## Na$_{2}$PS$_{3}$ (C2/m, No. 12)
HSE06 hybrid DFT results
calculated band gap: 3.86 eV

## Be$_{2}$(BH$_{4}$)F$_{3}$ (P2$_{1}$, No. 4)
r2SCAN+rVV10 results
calculated band gap: 7.02 eV

## MnOs$_{2}$O$_{6}$ (P321, No. 150)
r2SCAN meta-GGA results
calculated band gap: 0.00 eV

## SrHgSiS4 (I-4)
DD-RSH-CAM with spin-orbit coupling results
calculated band gap: 2.88 eV

## RbTlPb$_{2}$S$_{3}$ (P-1, No. 2)
HSE06 hybrid DFT results
calculated band gap: 2.04 eV

## BeP2O6 (I-42d)
r2SCAN meta-GGA results
calculated band gap: 7.05 eV

## wurtzite zinc telluride (P6$_{3}$mc, No. 186)
HSEsol results
calculated band gap: 2.26 eV
observed: ZnTe (P63mc): band gap = 2.3 eV (nanostructure, micro-photoluminescence of single nanowires at room temperature)

## TlYAgTe$_{4}$ (P4/nmm, No. 129)
r2SCAN+rVV10 results
calculated band gap: 0.00 eV

## SbCl4F (I-4)
r2SCAN+D4 results
calculated band gap: 1.93 eV

## SrBe$_{3}$O$_{4}$ (P-62c, No. 190)
evGW0 results
calculated band gap: 7.08 eV

## Na$_{2}$MgC$_{4}$ (C2/m, No. 12)
r2SCAN meta-GGA results
calculated band gap: 4.34 eV

## Tl$_{2}$HgF$_{4}$ (Cmmm, No. 65)
HSE06 hybrid DFT results
calculated band gap: 2.74 eV

## Co$_{9}$In$_{2}$Ga$_{8}$ (P4/mmm, No. 123)
r2SCAN meta-GGA results
calculated band gap: 0.00 eV

## K$_{8}$Li$_{8}$Cd$_{3}$S$_{11}$ (R3m, No. 160)
r2SCAN+rVV10 results
calculated band gap: 2.01 eV

## potassium fluoride (Pm-3m, No. 221)
HSE06 hybrid DFT results
calculated band gap: 8.92 eV
observed: KF (Fm-3m): band gap = 10.9 eV

## Cs$_{2}$P$_{4}$O$_{11}$ (C2, No. 5)
DD-r2SCANH with spin-orbit coupling results
calculated band gap: 9.78 eV